1. rhombohedral Co$_3$GeSnS$_2$ (No. 166), without spin polarization: PBEsol lattice parameter a 5.110 angstrom, length of lattice vector c 12.99 angstrom, mass per unit volume 7.334 g/cm^3, average distance from each atom to its closest neighbor 2.270 angstrom
2. cubic ruthenium (Ru) (No. 225): r2SCAN mean atomic volume 13.6 Å³ per atom [measured: Ru (P63/mmc): volume = 13.55 Å³/atom (diffraction)]
3. orthorhombic LiH$_2$OCl (No. 63), +1.5% isotropic strain within the (100) plane: WC (remark: without LO-TO splitting) top zone-centre optical mode 3242 cm^-1
4. tetragonal Si$_3$CGe$_2$ (No. 119): LDA mean atomic volume 16.9 Å³ per atom
5. tetragonal Pb$_2$TiRuO$_6$ (No. 87): PBE density of states at the Fermi level 0.262 states/eV per atom, near-E$_F$ spin polarization -99.59 %, largest local magnetic moment (spin contribution) 1.355 μB
6. MnFeCo3Ni3 (R-3m), +1.5% biaxial strain in the (0001) plane, other dimensions held: MEAM (force field) energy relative to the unstrained structure 6.792 meV per atom, mean in-plane stress (negative in compression) 6.205 GPa
7. tetragonal PbSnO$_2$Te (No. 107): optB88-vdW electronic density of states near the Fermi level (within about 0.2 eV) 0.311 states/eV per atom
8. tetragonal TaCuAl$_2$ (No. 139): PBEsol electronic density of states near the Fermi level (within about 0.2 eV) 1.194 states/eV per atom, average v$_F$ 2.553 10⁵ m/s
9. tetragonal MnZn$_3$ (No. 123), +0.75% isotropic strain within the (100) plane: PBE mean atomic volume 13.9 Å³ per atom [measured: unstrained MnZn3 (Pm-3m): volume = 14.38 Å³/atom (diffraction)]
10. trigonal ordered Cd$_{0.5}$Zn$_{0.5}$Te (No. 156), under 6 GPa: PBE computed smallest valence-to-conduction band gap at the same k-point 1.004 eV
11. yttrium chloride (YCl$_3$), freestanding sheet, -1.5% in-plane biaxial strain: HSE06@PBE IP 9.36 eV
12. VReS4, sheet, -1% biaxial strain in its plane: PBEsol computed smallest valence-to-conduction band gap at the same k-point 1.509 eV
13. tetragonal ordered LaGa$_{0.5}$In$_{0.5}$O$_3$ (No. 123): MACE-MPA-0 (machine-learned potential) frequency of the lowest Γ-point optical mode (negative values denote imaginary frequencies) -156.6 cm^-1
14. rhombohedral ordered Al$_{0.5}$In$_{0.5}$GaO$_3$ (No. 146): PBE conduction-band effective mass 0.24 m0
15. monoclinic HgP$_4$ (No. 14): AM05 (remark: doubtful: it includes the strain energy of another functional's geometry) heat of formation 0.03 eV atom⁻¹
16. monoclinic ordered YTa$_{0.5}$Nb$_{0.5}$O$_4$ (No. 5), uniaxial strain ∥ [100]: -2.4%: PBEsol lattice parameter a 6.792 angstrom, b-axis length 10.95 angstrom, length of lattice vector c 5.020 angstrom, mass per unit volume 6.698 g/cm^3, average distance from each atom to its closest neighbor 1.957 angstrom, minimum first-shell distance around Nb 1.848 angstrom
17. clausthalite (lead selenide), under uniaxial strain of +1.6% in the [110] direction, other dimensions fixed: PBEsol energy relative to the unstrained structure 1.988 meV per atom, tension-positive uniaxial stress 1.419 GPa
18. W$_2$Se$_3$O, freestanding sheet: PBEsol (remark: without LO-TO splitting) top zone-centre optical mode 547 cm^-1
19. orthorhombic Sc$_6$YN$_7$ (No. 71): SevenNet-0+D3(BJ) (machine-learned potential) (remark: without LO-TO splitting) top zone-centre optical mode 652 cm^-1
20. hexagonal KW$_3$O$_9$ (No. 183), uniaxial strain ∥ [0001]: +0.8%: PBE computed VBM–CBM gap 0.00 eV
21. cubic Cs$_2$AgAuCl$_6$ (No. 225): PBEsol heat of formation -1.11 eV atom⁻¹
22. TiSiC2 (P3m1): LDA (remark: doubtful: it includes the strain energy of another functional's geometry) heat of formation -0.13 eV atom⁻¹
23. Hf3InN4 (Pm-3m): MACE-MPA-0 (machine-learned potential) Hill-averaged shear modulus G$_H$ 104.3 GPa, Young's modulus E in the Hill approximation 276.5 GPa, C11 444.2 GPa, C12 174.3 GPa, C44 87.69 GPa, VRH Poisson's ratio 0.326
24. tetragonal RhCuAl$_2$ (No. 123), -2% isotropic strain within the (001) plane: PBEsol electronic density of states near the Fermi level (within about 0.2 eV) 0.284 states/eV per atom, average v$_F$ 7.421 10⁵ m/s, energy relative to the unstrained structure 6.022 meV per atom, mean in-plane stress (negative in compression) -3.783 GPa